compound & symmetry & system & method & remark & result & lab value \\
\hline
tetragonal BiOBr(001) grown on cubic MgSe(100) & - & - & r2SCAN+rVV10 & - & work of separation 0.421 J/m²; shortest distance across 2.95 Å; interface dipole -0.550 eV & - \\
hexagonal BN(0001) covered by cubic LaSn₃(111) & - & - & r2SCAN+rVV10 with HSE06 band edges & this method failed a lab check: a barrier's change between two metals on one substrate & electron barrier 2.15 eV; hole barrier 3.37 eV & - \\
perovskite strontium tantalum oxynitride & - & - & HSE06 & - & calculated band gap 2.0 eV & band gap 2.1 eV (tetragonal perovskite, powder, diffuse reflectance) \\
interface of In₀.₉₃₇₅Ga₀.₀₆₂₅As₀.₉₃₇₅Sb₀.₀₆₂₅ with In₀.₃₁₂₅Al₀.₆₈₇₅As₀.₃₇₅Sb₀.₆₂₅ on InP(001) & - & - & HSE06+SOC & - & calculated second layer's gap 1.17 eV & - \\
tetragonal MoSi₂(101) grown on monoclinic Ga₂O₃(100) & - & - & r2SCAN+rVV10 & - & shortest distance across 1.75 Å; interface dipole 0.991 eV & - \\
Cu(111)/single-layer InSe contact & - & - & r2SCAN+rVV10 & - & unrelaxed work of separation 0.865 J/m²; spacing 2.30 Å; work function of the contact 4.71 eV; change of vacuum level on adding the sheet -0.307 eV & - \\
tetragonal Sc₃ZrO & P4/mmm, #123 & - & r²SCAN & the crystal is unstable & energy given off on taking up solid Mg 0.77 eV per Mg atom & - \\
rhombohedral Rh₃InSn & R3̄m, #166 & - & r²SCAN & - & density 10.15 g/cm³; energy above competing phases 109 meV/atom; cohesive energy 4.72 eV/atom; states at Fermi level 0.78 per eV per atom & - \\
FeTi2O5F & I41md & - & r2SCAN+U & - & net magnetic moment 0.0 μB/atom & - \\
V(110) deposited on rock salt-structured BaO(001) & - & - & r2SCAN+rVV10 & - & spacing 2.16 Å & - \\
Os(0001) deposited on anti-CdI2-structured Ta₂C(011̄2) & - & - & r2SCAN+rVV10 & - & work of separation 4.33 J/m²; work of adhesion (at most twice the metal's surface energy) 4.33 J/m²; contact angle 79.1 degrees; spacing 2.02 Å & - \\
monoclinic Ta₅N₈F & C2/m, #12 & - & r²SCAN & - & volume 13 Å³/atom & - \\
V(110) on AlF3(11−20) (rhombohedral trifluoride structure) & - & - & r2SCAN+rVV10 with HSE06 band edges & - & electron barrier 3.30 eV & - \\
monoclinic Ta₂Te₃(201̄) grown on cubic NaBr(110) & - & - & r2SCAN+rVV10 & - & shortest distance across 3.16 Å; interface dipole 0.0333 eV & - \\
R-3c Ni3C(01-12) on Fm-3m SrS(100) & - & - & r2SCAN+rVV10 with HSE06 band edges & this method failed a lab check: a barrier's change between two metals on one substrate & electron barrier 0.876 eV; hole barrier 2.54 eV & - \\
tetragonal Ir₄Zn₂GaAl & P4/mmm, #123 & - & r²SCAN & - & energy above competing phases 18 meV/atom; cohesive energy 5.26 eV/atom; states at Fermi level 0.22 per eV per atom & - \\
Cmc21 Mg2PN3(100) on Fm-3m PbS(110) & - & - & r2SCAN+rVV10 with HSE06 band edges & - & valence offset (film less substrate) -0.419 eV; conduction offset (film less substrate) 4.29 eV & - \\
I4/mmm MoSi2(101) on P42/mnm GeO2(110), fit 3 & - & - & r2SCAN+rVV10 & this method failed a lab check: work of separation & work of separation 1.11 J/m² & - \\
F-43m YNiSb(110) on F-43m YPtSb(110) & - & - & r2SCAN+rVV10 & - & work of separation 2.95 J/m²; shortest distance across 2.70 Å; interface dipole -0.281 eV & - \\
P-3m1 SnSe2(0001) on P21/m PbTi3O7(001) & - & - & r2SCAN+rVV10 & - & work of separation 0.432 J/m²; shortest distance across 2.88 Å; interface dipole -0.777 eV & - \\
cubic RuS₂(100) grown on rhombohedral LaAlO₃(011̄2) & - & - & r2SCAN+rVV10 & - & shortest distance across 2.53 Å & - \\
Pd4InSn & Pmc21 & (001) surface & r²SCAN & - & surface energy 1.2 J/m2 & - \\
monoclinic HfO₂(111̄) grown on monoclinic BiO₂(111̄) & - & - & r2SCAN+rVV10 & - & work of separation 0.986 J/m²; shortest distance across 2.09 Å; interface dipole 0.703 eV & - \\
orthorhombic PbBr₂(001) covered by cubic Au(110) & - & - & r2SCAN+rVV10 with HSE06 band edges & this method failed a lab check: a barrier's change between two metals on one substrate & electron barrier 1.37 eV; hole barrier 2.15 eV & - \\